[PBEsol] M'-type YTaO4, (010) surface plane, 16.3 Å film: IP = 7.63 eV
[PBE] BaSnGe2 (Cmcm), (001) surface plane, 10.4 Å film: calculated band gap Eg = 0.00 eV
[PBE] zinc-blende CdTe (F-43m), (110) surface, 18.4 Å film (remark: doubtful: it includes the strain energy of another functional's geometry): surface energy γ = 0.19 J m-2
[rev-vdW-DF2] ordered MoS1.5Se0.5 (P-6m2), neutral molybdenum-on-selenium antisite (Mo(Se)), 36-atom cell: average nearest-neighbor outward relaxation at the defect site = -0.105 Å, largest displacement of a host atom = 0.117 Å
[PBE] HfO2 (Pca2_1), (100) surface plane, 7.9 Å film: CBM depth below vacuum = 2.95 eV [expt.: HfO2 (phase not stated): electron affinity = 2.7 eV]
[PBE+D3] In3Ga3Al4Sb10 (Pm) (remark: doubtful: it includes the strain energy of another functional's geometry): E_form = -0.14 eV atom⁻¹
[SevenNet-0 (machine-learned potential)] MnCoNi2 (Pmmm), (110) surface plane, 3.9 Å film (remark: not the ground state): surface energy γ = 1.51 J m-2
[LAK] ordered PbTe0.75Se0.25 (Pm-3m): cell volume per atom = 36.1 Å³ per atom
[LDA] IrNiSi2 (Pmm2), (110) surface plane, 4.5 Å film: work function Φ = 5.15 eV
[RPBE] ZnSnO3 (P2/c), substitutional aluminum on the tin site (Al(Sn)), 25% Al (remark: doubtful): net spin magnetic moment per cell = 0.002 Bohr magnetons, largest on-site spin moment = 0.000 Bohr magnetons
[revPBE] ZrTi4N5 (Immm), (001) surface, 22.7 Å film: mean density of states in a window of roughly ±0.2 eV centred on EF = 0.440 states/eV per atom
[PBE+D3(BJ)] Li3PSe4 (I-42m): E_form = -0.74 eV atom⁻¹
[PBE] NaNbO3 (R3c): density ρ = 4.420 g/cm^3, mean nearest-neighbor separation = 2.001 Å, cell parameter a = 5.540 Å, unit-cell parameter c = 13.90 Å, mean nearest-neighbour (NN) distance of sodium for a coordination number of 6 = 2.495 Å [expt.: a = 5.481, c = 13.685 Å (12 K, neutron powder diffraction); NaNbO3 (natroniobite): density = 4.4 g/cm³ (natural mineral, specific gravity)]
[SevenNet-l3i5 (machine-learned potential)] Ni2GeSi (P21/m), (010) surface, 6.7 Å film: surface energy γ = 1.44 J m-2
[PBEsol] rock-salt AgCl, (110) surface plane, 3.9 Å film: CBM depth below vacuum = 4.33 eV [expt.: AgCl (Fm-3m): electron affinity = 3 eV]
[rev-vdW-DF2] SiH (P-3m1), sheet, 1 layer: CBM depth below vacuum = 3.09 eV